{"compound": "Ruddlesden–Popper Sr3Ti2O7", "space_group": "I4/mmm", "system": "H replacing O (site 2 of 3), 1 out of 14", "measured": "undoped Sr3Ti2O7 (layered perovskite, I4/mmm): band gap = 3.2 eV", "method": "HSE06 hybrid DFT", "computed largest spacing between adjacent energy levels near the Fermi level [eV]": 3.471, "computed electronic gap between occupied and empty levels [eV]": 0.000}
{"compound": "Ca3RhCu", "space_group": "Pmmn", "method": "optB88-vdW", "remark": "doubtful: it includes the strain energy of another functional's geometry", "formation energy from the elements [eV per atom]": -0.3}
{"compound": "CdGa2GeO6", "space_group": "C2/c", "system": "(001)-oriented surface, t_film = 5.2 Å", "method": "vdW-DF2", "electron affinity (EA) [eV]": 5.7}
{"compound": "Y2Pt4Ga3Si", "space_group": "C222", "system": "In replacing Ga (4-fold site), 1 out of 9", "method": "r2SCAN meta-GGA", "substitution energy E_sub [eV]": 1.0}
{"compound": "Ta3Pd2", "space_group": "I4/mmm", "method": "DFT-LDA", "computed E_g [eV]": 0.0}
{"compound": "NbCoP", "space_group": "P-62m", "system": "(10-10) surface, 15.6 Å film", "method": "HSE06 hybrid DFT", "vacuum work function [eV]": 3.7}
{"compound": "Ga3Se4", "space_group": "P-43m", "system": "neutral C interstitial, 28-atom cell, Se-rich", "method": "WC", "remark": "doubtful: it includes the strain energy of another functional's geometry", "defect formation energy [eV]": 2.2}
{"compound": "Y2AuSi2", "space_group": "P4/mbm", "method": "PET-OMAD-S (machine-learned potential)", "G_Hill [GPa]": 63.45, "E_Hill [GPa]": 153.3, "C11 [GPa]": 140.3, "C12 [GPa]": 40.40, "C13 [GPa]": 67.27, "C33 [GPa]": 169.6}
{"compound": "SrRuGe3", "space_group": "P63/mmc", "system": "neutral Sr vacancy, 30-atom cell", "method": "HSE06 hybrid DFT", "DOS near E_F (about ±0.4 eV) [states/eV per atom]": 0.330}
{"compound": "TiMo3S5Se3", "space_group": "Cm", "method": "r2SCAN meta-GGA", "DOS near E_F (about ±0.4 eV) [states/eV per atom]": 0.293}
{"compound": "YPd2Si2", "space_group": "I4/mmm", "system": "(100)-oriented surface, t_film = 8.2 Å", "method": "r2SCAN meta-GGA", "vacuum work function [eV]": 4.3}
{"compound": "In6Ga2P2As5Te", "space_group": "Cm", "system": "two solute atoms near each other", "method": "PET-MAD-S 1.6 (machine-learned potential)", "defect–defect interaction energy (negative if attractive) [eV]": 0.582}
{"compound": "silver(I) sulfite (Ag2SO3)", "space_group": "P21/c", "system": "Ga replacing S, 1 out of 8", "method": "r2SCAN meta-GGA", "total spin moment per cell [μB]": 1, "maximum spin magnetic moment on a single atom [μB]": 0.245}
{"compound": "Ge3Si5", "space_group": "P-4m2", "system": "P substituting for Si (next to 2 Ge and 2 Si), 1 in 20", "method": "r2SCAN meta-GGA", "a [Å]": 3.918, "lattice parameter c [Å]": 10.89, "average distance from the impurity site to the 4 nearest atoms [Å]": 2.374, "ΔV_atom/V_atom [%]": -0.581}
{"compound": "AgNi2GaF8", "space_group": "Cmmm", "system": "neutral Ni vacancy, 24-atom supercell, referenced to the pure elements", "method": "rMS-RPBEl", "remark": "doubtful: it includes the strain energy of another functional's geometry", "defect formation energy [eV]": 2.0}
{"compound": "RbNa2SbO4", "space_group": "I-42m", "system": "(100)-oriented surface, t_film = 11.9 Å", "method": "GGA-PBEsol", "electron affinity (EA) [eV]": 3.9}
{"compound": "RbAcIn2Br6", "space_group": "R3", "system": "Zn substituting for In (site 1 of 2), 1 in 6", "method": "r2SCAN meta-GGA", "computed largest spacing between adjacent energy levels near the Fermi level [eV]": 1.250, "computed electronic gap between occupied and empty levels [eV]": 0.772}
{"compound": "KCoCl3", "space_group": "P63/mmc", "system": "(10-10)-oriented surface, t_film = 11.8 Å", "method": "vdW-DF2", "remark": "doubtful", "vacuum work function [eV]": 5.1}
{"compound": "Ti2Pd2GaBi", "space_group": "I-42d", "system": "(110) surface, 4.3 Å film", "method": "GGA-PBEsol", "electron affinity (EA) [eV]": 4.2}
{"compound": "Pt3NiAl4", "space_group": "P4/mmm", "system": "neutral Pt vacancy (8-fold site), 32-atom supercell, referenced to the pure elements", "method": "MACE-MPA-0 (machine-learned potential)", "remark": "doubtful: it relaxed to a cell whose proportions differ from the given one's by over 8%", "defect formation energy [eV]": 1.6}
{"compound": "Ti3Mn4Cr", "space_group": "Im-3m", "method": "PBEsol+SOC", "remark": "doubtful", "magnetic moment per atom [μB per atom]": 0.1}
{"compound": "ScZrPSe", "space_group": "R3m", "method": "HSE06 hybrid DFT", "DOS near E_F (about ±0.4 eV) [states/eV per atom]": 0.249}
{"compound": "Zr4Sn2CN", "space_group": "P-3m1", "method": "r2SCAN meta-GGA", "DOS near E_F (about ±0.4 eV) [states/eV per atom]": 0.392}
{"compound": "UGe3", "space_group": "Pm-3m", "system": "(111)-oriented surface, t_film = 7.2 Å", "method": "mBEEF", "DOS near E_F (about ±0.2 eV) [states/eV per atom]": 1.444}
{"compound": "Zn2GaNO2", "space_group": "Cmc21", "method": "r2SCAN meta-GGA", "formation energy from the elements [eV per atom]": -1.3}
{"compound": "L10 NiFe", "space_group": "P4/mmm", "measured": "NiFe (L1_0, P4/mmm): magnetic anisotropy constant = 1.3 MJ/m³ (uniaxial Ku, partially ordered, order parameter 0.4); NiFe (alloy, Fm-3m): ordered moment = 2.6 μB (for Fe, neutron diffuse scattering)", "method": "DFT-LDA", "DOS near E_F (about ±0.4 eV) [states/eV per atom]": 0.978, "degree of spin polarisation around E_F [%]": -3.53, "maximum spin magnetic moment on a single atom [μB]": 2.364, "magnetocrystalline anisotropy energy E_MCA (positive favors an easy axis) [meV atom⁻¹]": 0.063, "MAE per unit volume (positive for easy-axis anisotropy) [MJ/m³]": 0.981, "orbital magnetic moment μ_L of the most magnetic species [μB]": 0.048}
{"compound": "ScZrCu4Ga2", "space_group": "P-6m2", "system": "(11-20)-oriented surface, t_film = 8.3 Å", "method": "BEEF-vdW", "vacuum work function [eV]": 4.4}
{"compound": "zincblende zinc(II) sulfide", "space_group": "F-43m", "system": "Au replacing Zn, doped with 12.5% gold", "measured": "undoped ZnS (zincblende, F-43m): band gap = 3.7 eV (300 K)", "method": "HSE06 hybrid DFT", "computed largest spacing between adjacent energy levels near the Fermi level [eV]": 2.344, "computed electronic gap between occupied and empty levels [eV]": 0.000}
{"compound": "Sc4Pt2AuAg", "space_group": "R-3m", "system": "neutral Pt-on-Au antisite, 32-atom simulation cell", "method": "r2SCAN meta-GGA", "DOS near E_F (about ±0.4 eV) [states/eV per atom]": 0.655}
{"compound": "Ti8ZnSb2", "space_group": "C2/m", "method": "r2SCAN+rVV10", "DOS near E_F (about ±0.4 eV) [states/eV per atom]": 1.032}
{"compound": "CaHSBr", "space_group": "P63mc", "system": "(11-20) surface, 8.7 Å film", "method": "DFT-LDA", "VBM depth below vacuum [eV]": 6.6}
{"compound": "chalcopyrite MgSnSb2", "method": "HISS", "computed minimum direct band gap [eV]": 1.282}